1. ZnCo₂La₆ (No. 71): DFT-r2SCAN La 5d orbital occupancy per atom 2.4, La 5d-band center vs. EF (occupied states) -1.37 eV, La 4f orbital occupancy per atom 0.2, La 4f-band center vs. EF (occupied states) -1.17 eV, Co 3d orbital occupancy per atom 7.9, Co 3d-band center vs. EF (occupied states) -1.67 eV
2. PaLiSeS₂ (No. 11): r2SCAN shifted to the HSE06 gap refractive index in the long-wavelength limit 2.95, ε∞ 8.68, refractive index n (λ = 589 nm) 3.55, static electronic birefringence 0.546, birefringence Δn at 589 nm 0.899, absorption threshold for vertical transitions at α = 1 μm⁻¹ 1.37 eV
3. YPd2Ga3 (P6/mmm): DFT-r2SCAN ωp 5.55 eV, root-mean-square Fermi velocity 7.77 ×10⁵ m/s, bulk resistivity × electron mean free path 13.3 ×10⁻¹⁶ Ω m², lowest plasma frequency ωp 5.52 eV, max. plasma freq. 5.61 eV, ρλ along the most favorable axis 13.2 ×10⁻¹⁶ Ω m²
4. L21 InCu₂Y: DFT-r2SCAN average volume per atom 17.9 Å³/atom [expt.: volume = 17.98 Å³/atom (diffraction)]
5. BaB5O7F3 (Cmc21): r2SCAN shifted to the HSE06 gap absorption threshold for vertical transitions at α = 1 μm⁻¹ 9.19 eV, computed E_onset − Eg 0.72 eV, absorption threshold for vertical transitions at α = 10 μm⁻¹ 9.68 eV, direct optical absorption coefficient α at λ = 589 nm 0.00 per μm, ideal PCE at 0.5 μm absorber thickness (direct transitions only) 0.0 %
6. RhScY (No. 189): DFT-r2SCAN Y-4d N(EF) per eV per Y atom 1.46, Sc-3d N(EF) per eV per Sc atom 1.22, Rh-4d N(EF) per eV per Rh atom 0.34
7. ZnCaAs₂ (No. 129): DFT-r2SCAN reflectance dip wavelength 580 nm, reflectivity at the bottom of the spectral dip 20 %
8. ordered In₀.₄Ga₀.₆ (No. 43): DFT-r2SCAN reflectivity (450 nm) 85 %, reflectivity (550 nm) 85 %, reflectivity (633 nm) 85 %, reflectivity (650 nm) 85 %
9. AgIr₄B₃ (No. 47): DFT-r2SCAN Fermi-level DOS including spin-orbit effects 0.35 per eV per atom
10. NiUS3 (Pnma): DFT-r2SCAN Fermi-level DOS including spin-orbit effects 0.09 per eV per atom
11. HgGaSbTe (R3m), 121Sb Mössbauer spectrum: r2SCAN+rVV10 isomer shift (IS) at the Sb site relative to InSb 0.42 mm/s, electric quadrupole interaction parameter eQV_zz for antimony 0.25 mm/s, principal EFG component Vzz at the Sb site -0.58 ×10²¹ V/m², η of the EFG at Sb 0.00
12. Fe₅B₂ (No. 65): DFT-r2SCAN compression modulus 208 GPa
13. Al₇AuBa₂ (No. 99): DFT-r2SCAN average atomic basin volume of barium from Bader analysis 26.2 Å^3, average atomic basin volume of gold from Bader analysis 35.9 Å^3, average atomic basin volume of aluminum from Bader analysis 20.6 Å^3
14. AuIr₃La₂Ge₄ (No. 115): DFT-HSE06 computed band-gap energy 0.00 eV
15. In₂Mg₂Ba (No. 139): DFT-r2SCAN principal EFG component Vzz at the Ba site 5.52 ×10²¹ V/m², η of the EFG at Ba 0.00, magnitude of the Ba quadrupole coupling constant 31.5 MHz, highest Ba NQR frequency 15.7 MHz, principal EFG component Vzz at the Mg site -0.31 ×10²¹ V/m², η of the EFG at Mg 0.00
16. Ga₅As₃S₃ (No. 25): DFT-r2SCAN elastic tensor component C44 29.1 GPa, elastic tensor component C55 43.0 GPa, elastic tensor component C66 15.2 GPa
17. In₂Sc₆O (No. 225): DFT-r2SCAN average atomic basin volume of scandium from Bader analysis 14.4 Å^3, average atomic basin volume of indium from Bader analysis 39.3 Å^3, average atomic basin volume of oxygen from Bader analysis 12.8 Å^3
18. RuMnLaSi₂ (No. 119): DFT-r2SCAN La 5d orbital occupancy per atom 2.3, La 5d-band center vs. EF (occupied states) -2.69 eV, La 4f orbital occupancy per atom 0.2, La 4f-band center vs. EF (occupied states) -2.01 eV, Mn 3d orbital occupancy per atom 5.7, Mn 3d-band center vs. EF (occupied states) -2.84 eV
19. 6H-MoCr₂Ba₃O₉: DFT-r2SCAN average spin moment per Cr atom including induced moments 2.85 Bohr magnetons
20. C16H12N2O8Zn (Fdd2): r2SCAN+rVV10 energy offset between the first and second valence bands 0.00 eV
21. CoLa₂O₅ (No. 1): r2SCAN+U elastic tensor component C44 47.2 GPa, elastic tensor component C55 46.6 GPa, elastic tensor component C66 43.8 GPa, elastic tensor component C14 0.5 GPa, elastic tensor component C15 3.5 GPa, elastic tensor component C16 3.1 GPa
22. RuCo₃Sb₈ (No. 10): DFT-r2SCAN unscreened free-carrier plasma energy ħω_p 2.37 eV, smallest principal Drude plasma energy ħω_p 1.15 eV, lowest plasmon energy 17.88 eV, solar absorptance of an opaque sample 51 %, T_vis of a 10 nm film 15 %, spectral width of the indefinite-permittivity range 0.23 eV
23. Fe₇Y₃B₂ (No. 194): DFT-r2SCAN magnetization 0.91 T, DOS spin polarization at EF -7 %
24. GaCo₂La₂ (No. 127): DFT-r2SCAN maximum spin moment within an atomic sphere 1.44 Bohr magnetons, avg. spin splitting (VBM − 1 eV to VBM) 0.065 eV, splitting between spin-up and spin-down bands averaged over the bottom 1 eV of empty states 0.055 eV, highest degree of spin polarisation of an electric current 8 %, ΔE (lowest non-altermagnetic order minus lowest altermagnetic order) 20 meV per magnetic atom
25. Cu₅Mn (No. 65): DFT-r2SCAN mean net atomic charge of Mn from Bader analysis 0.70 e, mean net atomic charge of Cu from Bader analysis -0.14 e
26. AgBaSe₂ (No. 123): r2SCAN+rVV10 resistivity × MFP, worst axis 664 ×10⁻¹⁶ Ω m²
27. Cm₂SBr₄ (No. 15): r2SCAN+rVV10 closest curium–sulfur separation 2.80 angstrom, closest curium–bromine separation 2.92 angstrom
28. Ca₂SrN₂ (No. 164): r2SCAN+SOC SOC-corrected r2SCAN band gap 2.12 eV
29. C7H12O4 (C2): r2SCAN+rVV10 formation energy relative to the convex hull 162 meV/atom, cohesive energy (E_coh) 4.51 eV per atom, density 1.41 g cm⁻³
30. AcOAt (P4/nmm): r2SCAN+SOC spin splitting of the valence band 0.00 meV, valence-band spin-splitting strength αv 0.00 eV Å, spin-orbit-induced spin splitting in the conduction band 0.00 meV, coefficient α of the linear-in-k spin splitting in the conduction band 0.00 eV Å
31. CaPd4Zn2Al (R-3m): DFT-r2SCAN ε2^inter(0.5 eV) 78, ε2^inter(0.75 eV) 36, ε2^inter(1 eV) 20, ε2^inter(1.25 eV) 9.9, ε2^inter(1.5 eV) 9.4, ε2^inter(2 eV) 10
32. ordered Cs₀.₅Rb₀.₅Au (No. 38): DFT-r2SCAN principal EFG component Vzz at the Cs site -3.45 ×10²¹ V/m², η of the EFG at Cs 0.63, magnitude of the Cs quadrupole coupling constant 0.286 MHz, highest Cs NQR frequency 0.059 MHz, principal EFG component Vzz at the Rb site -2.37 ×10²¹ V/m², η of the EFG at Rb 0.04